Calculated properties

According to DFT-HSE06, In3PSb2 in P3m1 has a calculated band gap of 0.00 eV.
At the DFT-PBE level, ordered ZrSn0.5Si0.5O4 in I-4m2 ((001) biaxial strain, ε∥ = +2%, ε⊥ = 0) shows a calculated band gap of 3.19 eV.
At the DFT (LDA) level, Ni (nickel) shows a density of states within about 0.2 eV of the Fermi level of 1.687 states/eV per atom, a mean Fermi velocity of 2.813 10⁵ m/s, a spin polarisation near the Fermi level of -78.86 % and a largest spin moment on one atom of 0.639 μB. As measured, it has an ordered moment of 0.6 μB (for Ni, reduced to saturation at 0 K).
At the DFT-PBEsol level, TiCoCuAl in P4mm shows a formation energy of -0.37 eV/atom.
According to DFT-PBE, ScSbSeTe2 in R3m (remark: doubtful: it includes the strain energy of another functional's geometry) has a formation energy of -0.75 eV/atom.
According to SevenNet-l3i5 (machine-learned potential), TiTa2NbO8 in Cmmm (4 GPa) has a volume of 11.6 Å³/atom.
At the DFT (LDA) level, hexagonal cesium magnesium chloride (-0.75% [0001] uniaxial strain) shows a hole mass (harmonic mean over directions) of 1.500 m_e, an energy relative to the unstrained cell of 0.288 meV/atom and a uniaxial stress, positive in tension of -0.468 GPa.
At the DFT-PBEsol level, rock salt magnesium sulfide in Fm-3m ((111) biaxial strain, ε∥ = +2.25%, ε⊥ = 0) shows an electron effective mass of 0.34 m_e.
According to MACE-MPA-0+D3(BJ) (machine-learned potential), ordered MoS0.5SeTe0.5 in P3m1 (P3m1-type order, 4% pairs of dissimilar atoms) has an energy relative to the P3m1 order with 31% unlike pairs of 0.290 meV/atom.
At the DFT-PBE level, In2GaAlS6 in R3 shows a shear modulus (Hill average) of 29.57 GPa, a Young's modulus (Hill average) of 78.86 GPa, an elastic constant C11 of 131.7 GPa, an elastic constant C12 of 67.85 GPa and an elastic constant C13 of 46.13 GPa.
At the DFT-r2SCAN level, LiAlBiNbO6 in Pm shows a calculated band gap of 3.22 eV.
At the DFT-r2SCAN level, fluorite-type SrCl2 in Fm-3m (+2.25% shear strain between [110] and [001]) shows a calculated band gap of 5.74 eV. In experiments on unstrained SrCl2 (Fm-3m), the band gap is 7.5 eV (Cl K and L2).